DFT results

Nb₅WC₃N₃ (P3m1), -0.75% biaxial strain in the (10-10) plane
functional: r2SCAN
length of lattice vector c: 17.08 angstrom
crystallographic density D_x: 9.212 g/cc
average nearest-neighbor distance ⟨d_NN⟩: 2.200 angstrom
shortest center-to-vertex distance in the W coordination polyhedron: 2.165 angstrom
first-shell W bond distance (max.): 2.214 angstrom
ε_zz (z normal to the (101̄0) plane): 0.488 %

Cd₂SnS₂Te (P3m1)
functional: PET-MAD-S 1.6 (machine-learned potential)
wavenumber of the lowest-lying optical phonon at the Brillouin zone centre (negative if imaginary): 40.23 1/cm

Ta6Co5Cu (Immm)
functional: PBEsol+DMFT
maximum dynamically screened moment of a d shell in the paramagnetic state: 0.824 Bohr magnetons
max. instantaneous d moment: 1.587 Bohr magnetons
mass enhancement m*/m: 1.952

fcc iridium (Fm3̄m), +3% shear strain between [110] and [001]
functional: r2SCAN
average nearest-neighbor distance ⟨d_NN⟩: 2.695 angstrom
shortest center-to-vertex distance in the Ir coordination polyhedron: 2.695 angstrom
first-shell Ir bond distance (max.): 2.753 angstrom

Fe₃Co₂Sn₃ (R3m), at 3 GPa
functional: optPBE-vdW
total magnetic moment per atom: 0.79 Bohr magnetons per atom

In₂IBr (C2/m)
functional: rev-vdW-DF2
formation enthalpy: -0.63 eV per atom

C2I4O2Pt2 (C2/c), -1.5% biaxial strain in the (001) plane
functional: HSE06+D3(BJ)
CBM effective mass: 1.69 m_0

Zr₂CoNiSi₂ (C2/m), +0.75% uniaxial strain along [100]
functional: OFR2
theoretical E_gap: 0.00 eV

Hf₃VMoC₅ (Cm), on the lattice of Ti3VMoC5
functional: PBEsol
theoretical E_gap: 0.00 eV

MgZnGa (P63/mmc)
functional: PET-OMat-S (machine-learned potential)
bulk elastic modulus: 49 GPa

Hf₂CoNiSi₂Ge₂ (P1), P1 order with 50% unlike pairs
functional: HSE06
density of electronic states g(E) within roughly 0.4 eV on either side of the Fermi level: 0.273 states/eV per atom

MgVF₅ (C2/c)
functional: HSE06
formation enthalpy: -3.44 eV per atom

Ni₃Cd (I4/mmm), spins alternating (100) planes
functional: PBEsol
V/N: 12.4 Å3/atom

In2Al4P3Sb3 (P-4m2)
functional: HSE06
remark: doubtful: it includes the strain energy of another functional's geometry
formation enthalpy: -0.35 eV per atom

C₁₀H₁₀Cl₄N₂Pt (C2/m)
functional: rVV10
V/N: 11.6 Å3/atom
experiment: volume = 11.74 Å³/atom (173 K, diffraction)

L10 FeNi₂Ga (I4/mmm)
functional: PET-OMat-S (machine-learned potential)
wavenumber of the lowest-lying optical phonon at the Brillouin zone centre (negative if imaginary): 171.8 1/cm

BaSiTe3 (C2/m)
functional: PBEsol+D3(BJ)
remark: doubtful
hole effective mass m_h* harmonically averaged over directions: 0.461 m_0

CoNiCl₆ (P3̄1m)
functional: BEEF-vdW
total magnetic moment per atom: 0.12 Bohr magnetons per atom

ThCuSbO (P4/nmm)
functional: HSE06
remark: doubtful: it includes the strain energy of another functional's geometry
formation enthalpy: -1.90 eV per atom

Sr3As2O8 (R-3m)
functional: r2SCAN
crystallographic density D_x: 4.929 g/cc
average nearest-neighbor distance ⟨d_NN⟩: 1.874 angstrom
lattice parameter along the a axis: 5.601 angstrom
length of lattice vector c: 20.11 angstrom
average distance from the As site to its 4 nearest neighbors: 1.698 angstrom

zinc zirconate (R3c)
functional: rigid-ion Morse (force field)
wavenumber of the lowest-lying optical phonon at the Brillouin zone centre (negative if imaginary): 120.4 1/cm

tetragonal yttrium dicarbide (I4/mmm), +2% uniaxial strain along [110]
functional: LDA
density of electronic states g(E) within roughly 0.2 eV on either side of the Fermi level: 0.239 states/eV per atom
mean Fermi speed: 9.815 10⁵ m/s
strain energy per atom: 3.603 meV per atom
uniaxial stress σ (positive in tension): 4.410 GPa

fluorite-type PtSn₂, +6.75% shear strain between [110] and [001]
functional: r2SCAN
density of electronic states g(E) within roughly 0.2 eV on either side of the Fermi level: 0.333 states/eV per atom
mean Fermi speed: 8.673 10⁵ m/s
strain energy per atom: 8.698 meV per atom
τ_shear: 1.865 GPa

SrAg₂SnS₄ (I222), -2.4% uniaxial strain along [010]
functional: HSE06
V/N: 24.1 Å3/atom